W4PS5Se2 (Cm), far pair
functional: PET-OMAD-S+D3(BJ) (machine-learned potential)
E_int of the pair (< 0 for attraction): 0.134 eV

B20 NiSi(001) surface, 6.8-Å-thick slab
functional: PBEsol
remark: doubtful: it includes the strain energy of another functional's geometry
surface energy γ: 1.2 J m-2

ReMoWO9 (P3m1)
functional: PBEsol
remark: doubtful: it includes the strain energy of another functional's geometry
heat of formation: -1.9 eV per atom

ordered Cd0.5Hg0.5Te(11-20) surface (#156), 9.2-Å-thick slab
functional: r2SCAN
calculated direct band gap: 1.463 eV

sodium silver lithium sulfide NaAg3Li4S4 (#215)
functional: PBE+D3(BJ)
B_0: 54 GPa

Co-Ru-Al compound CoRuAl2 (#123), (110) face, 10.3-Å-thick slab
functional: PW91
vacuum work function: 4.6 eV

fluorite-type PtAl2, substitutional Pb on the Al site (Pb_{Al}), 1 out of 16
functional: PET-OMat-S (machine-learned potential)
energy of substitution: 1.9 eV

L12 PtNi3(111) surface (#221), 10.6-Å-thick slab
functional: r2SCAN
remark: doubtful
near-Fermi-level density of states (DOS, window half-width ≈ 0.2 eV): 0.924 states/eV per atom

Co-Cu compound CoCu (#12)
functional: PET-OMat-S (machine-learned potential)
remark: without LO-TO splitting
highest phonon wavenumber at q = 0 (without LO–TO splitting): 276 cm-1

In5Al3N8 (P3m1), Pb substituting for In (site 1 of 5), 1 in 15
functional: PBE
lattice constant a: 3.405 Å
length of lattice vector c: 22.48 Å
average distance from the dopant site to its 4 nearest neighbors: 2.241 Å
ΔV_atom/V_atom: 0.993 %

fcc Co
functional: RPBE
near-Fermi-level density of states (DOS, window half-width ≈ 0.2 eV): 1.117 states/eV per atom
average electron speed at the Fermi level: 3.927 10⁵ m/s
spin polarization near E_F: -75.40 %
maximum local spin moment: 1.632 μ_B
experimental value: Co (cubic close-packed (fcc), nanocrystalline, Fm-3m): ordered moment = 1.8 μB (film, 21.6 nm, for Co, 300 K, SQUID magnetometry)

ordered Cs0.5Rb0.5Cd4As3 (#10)
functional: PET-OMAD-S (machine-learned potential)
atomic volume: 27 Å3/atom